Formula, Symmetry, System, expt., Method, Remark, Result
ScNbO4, P-4m2, -, -, GGA-PBE, doubtful, m_e* 0.63 m0
Hg2STe, R-3m, -, -, GGA-PBEsol, -, N(E) within ~0.2 eV of E_F 0.523 states/eV per atom; Fermi-surface average of v_F 6.056 10⁵ m/s; relative energy vs. the Pmmn polymorph 16.07 meV atom⁻¹
ferroelectric orthorhombic ZrO2, -, (100)-plane biaxial strain: -1%, unstrained ZrO2 (phase not stated): static permittivity 25 (approximate value), GGA-PBEsol, -, ε_s 25
SbSI, Pnma, sheared by +4.5% between the [010] and [100] axes, -, PBE+D3(BJ), -, m_e* 0.33 m0
ordered Ga0.8In0.2N, R-3m, (0001)-plane biaxial strain: -1%, "Ga0.8In0.2N (alloy, P63mc): band gap 2.4 eV (film, 298 K, n-type, corrected for Fermi energy using interpolated electron mass, resonant Raman scattering)", HSEsol, -, calculated minimum direct band gap 2.236 eV
RbScH4, I-4m2, -, -, MACE-MPA-0+D3(BJ) (machine-learned potential), without LO-TO splitting, ω_max(Γ) 1346 1/cm
K2Br3, R-3c, at 2 GPa, -, GGA-PBE, -, cell volume per atom 33 Å³/atom
β-Ge3N4, -, (0001)-plane biaxial strain: -1.2%, -, GGA-PBEsol, -, out-of-plane strain ε_⊥ for the (0001) orientation 0.591 %
Al2S3, R-3c, -, density 2.36 g/cm³ (γ), GGA-PBE, -, "theoretical density 2.836 g/cc; mean nearest-neighbor separation 2.394 angstrom; lattice constant a 6.081 angstrom; lattice parameter c 16.47 angstrom; ⟨d_NN⟩ (Al site, 6-fold coordination) 2.432 angstrom"
rock-salt TiN, Fm-3m, (001)-plane biaxial strain: -0.75%, -, MEAM (force field), -, frequency of the lowest Γ-point optical mode (negative values denote imaginary frequencies) 434.2 1/cm
ordered Sn0.1Si0.4Ge0.5, I-4, -, -, GGA-PBEsol, -, hole eff. mass (directional harmonic avg.) 0.120 m0; VRH shear modulus G 50.66 GPa; E_VRH 124.1 GPa; single-crystal elastic constant C11 133.7 GPa; single-crystal elastic constant C12 41.12 GPa
Ti2Rh3Co3, P-4m2, (001)-plane biaxial strain: +1%, -, CHGNet 0.3.0 (machine-learned potential), -, cell volume per atom 13 Å³/atom
cotunnite-type CaH2, -, -, "a = 5.945, b = 3.592, c = 6.805 Å (powder X-ray diffraction, on the paper's own axes), density 1.9 g/cm³ (orthorhombic, calculated from unit cell)", GGA-PBEsol, -, lattice constant a 5.808 angstrom; lattice constant b 3.532 angstrom; lattice parameter c 6.682 angstrom; theoretical density 2.040 g/cc; mean nearest-neighbor separation 2.269 angstrom
PbHfN2, P4/nmm, at the lattice parameters of PbTiN2, -, r2SCAN meta-GGA, -, m_e* 0.22 m0
CsPbBr2Cl, P4/mmm, -, -, AM05, without LO-TO splitting, ω_max(Γ) 146 1/cm
LiLaTi2O6, P4/mmm, -, -, r2SCAN meta-GGA, -, cell volume per atom 12 Å³/atom
ordered NiGe0.25Si0.75, R3, (0001)-plane biaxial strain: -1%, -, MACE-MPA-0 (machine-learned potential), -, cell volume per atom 12 Å³/atom
HfTiSiGe, Pmm2, at 8 GPa, -, GGA-PBE, -, cell volume per atom 16 Å³/atom
ordered CdSe0.5S0.5, P-4m2, +2% strain applied along the [100] axis, -, Stillinger-Weber (force field), -, frequency of the lowest Γ-point optical mode (negative values denote imaginary frequencies) 116.2 1/cm
GeSi2N4, P21/m, (001)-plane biaxial strain: -3.6%, -, PBEsol0, -, calculated minimum direct band gap 5.970 eV
ordered GaP0.5As0.5, R3m, "R3m ordered phase, 38% dissimilar pairs", -, PET-MAD-S 1.6 (machine-learned potential), -, energy relative to the R3m ordering with 25% unlike pairs 0.741 meV atom⁻¹
rock-salt HfN, -, (001)-plane biaxial strain: -0.8%, -, GGA-PBEsol, -, N(E) within ~0.2 eV of E_F 0.304 states/eV per atom; Fermi-surface average of v_F 10.88 10⁵ m/s
MgCdS2, P3m1, "+4.5% uniaxial strain along [11-20], other dimensions held", -, BLYP, -, strain energy 11.72 meV atom⁻¹; longitudinal stress in uniaxial tension (+) or compression (−) 3.167 GPa
demicheleite-(I) (BiSI), -, -, smallest direct gap 1.63 eV (room-temperature photoluminescence peak), DFT-LDA, -, calculated minimum direct band gap 1.511 eV
ordered W0.5Mo0.5NBr, P-6m2, 5 GPa, -, DFT-LDA, -, N(E) within ~0.2 eV of E_F 0.638 states/eV per atom
ordered Ba0.5Sr0.5Mg2Bi2, P-3m1, -, -, MACE-MPA-0+D3(BJ) (machine-learned potential), -, cell volume per atom 32 Å³/atom
ordered Sn0.125Ge0.875, P-43m, at the lattice parameters of SnSi7, -, r2SCAN meta-GGA, -, bulk modulus B 108 GPa
cubic perovskite NaTaO3, -, sheared by +1.5% between the [110] and [001] axes, "unstrained NaTaO3 (perovskite, Pnma): band gap 4.0 eV (powder, solid-state synthesis at 850 °C)", GGA-PBE, -, calculated minimum direct band gap 3.028 eV
LuCu4Al8, I4/mmm, (001)-plane biaxial strain: -0.5%, -, r2SCAN meta-GGA, -, N(E) within ~0.4 eV of E_F 0.236 states/eV per atom; strain energy 0.709 meV atom⁻¹; direction-averaged in-plane stress σ_ip (positive for tension) -1.287 GPa
ordered Ca0.5Sr0.5ZrO3, Amm2, -, -, MACE-MPA-0 (machine-learned potential), -, formation energy -3.3 eV/atom
TiSi4C5, R3m, (0001)-plane biaxial strain: +1%, -, GGA-PBEsol, -, hole eff. mass (directional harmonic avg.) 0.796 m0; strain energy 3.402 meV atom⁻¹; direction-averaged in-plane stress σ_ip (positive for tension) 4.977 GPa
PbTiO2Te, P4mm, -, -, HSE06 hybrid DFT, -, calculated band-gap energy 0.6 eV